DFT results

WMoSe4 in P-6m2, No. 187, Fe at the Mo position (Fe_Mo), 1 in 4 | RPBE | total spin moment ms of the cell: 2 Bohr magnetons | largest local spin magnetic moment μ_spin: 1.996 Bohr magnetons
CdHgSSe in P3m1, No. 156 | Stillinger-Weber (force field) | average volume per atom: 26.4 Å³/atom
Ti2CN in R-3m, neutral Ti vacancy (next to 6 C), 32-atom cell, from the pure elements | r2SCAN+rVV10 (remark: doubtful: it includes the strain energy of another functional's geometry) | defect formation energy: 7.88 eV
GaAlN2 in C222, No. 21, Ge at the Al position (Ge_Al), under -0.5% of biaxial strain in the (110) plane ({100} on the underlying cubic axes), 1 in 8 | SevenNet-0 (machine-learned potential) | substitution energy: 2.71 eV
CuSe2 in Pa-3, (001) surface, 9.0 Å film | PBE | work function Φ: 5.08 eV
Zn6SeSTe4 in C222, No. 21 | PBE | K0: 48 GPa
TiHf2NbO8 in Pmmm, No. 47 | rSCAN (remark: doubtful) | N(E) within ~0.4 eV of EF: 0.235 states/eV per atom | spin polarization around the Fermi energy: 40.98 %
tetragonal barium dioxide in I4/mmm, No. 139, Ca at the Ba position (Ca_Ba), 1 in 8 | PBE0 | calculated widest gap in the density of states around EF: 5.041 eV | calculated energy of the lowest unoccupied state relative to the highest occupied state: 5.041 eV
LiAgTa2O6 in R3, No. 146 | PBEsol | calculated widest gap in the density of states around EF: 2.168 eV | calculated energy of the lowest unoccupied state relative to the highest occupied state: 2.168 eV
InGa3N4 in P3m1, No. 156, Si at the Ga position (Si_Ga) (site 1 of 3), 1 in 12 | PBEsol | lattice constant a: 3.245 Å | c: 10.76 Å | average bond length at the dopant site (4 nearest neighbors): 1.807 Å | relative change in volume per atom: -0.732 %
ScAgGe in P31m, No. 157, neutral Ag-on-Ge antisite (Ag_Ge) (next to 3 Ag and 6 Sc), 27-atom cell, from the pure elements | r2SCAN | defect formation energy: 2.26 eV
RhSi (rhodium monosilicide) in P2_1/c, No. 14, (001)-oriented surface, 5.1 Å film | PBEsol | work function Φ: 4.87 eV
MoGeSi in I4mm, No. 107, (110)-oriented surface, 4.6 Å film | PBE | work function Φ: 4.24 eV
MgGeO3 in C2/m, (001) surface, 17.8 Å film | HSE06@PBE | calculated smallest direct gap: 4.112 eV [measured: bulk MgGeO3 (Pbca): optical gap 5.68 eV (polycrystal, 295 K, diffuse reflectance)]
SrMg2Sb2 in P-3m1, No. 164, neutral Sb-on-Mg antisite (Sb_Mg), 30-atom cell | PBE | total spin moment ms of the cell: 1 Bohr magnetons | largest local spin magnetic moment μ_spin: 0.137 Bohr magnetons
face-centered cubic gold, (111)-oriented surface, 14.2 Å film | LDA | N(E) within ~0.2 eV of EF: 0.298 states/eV per atom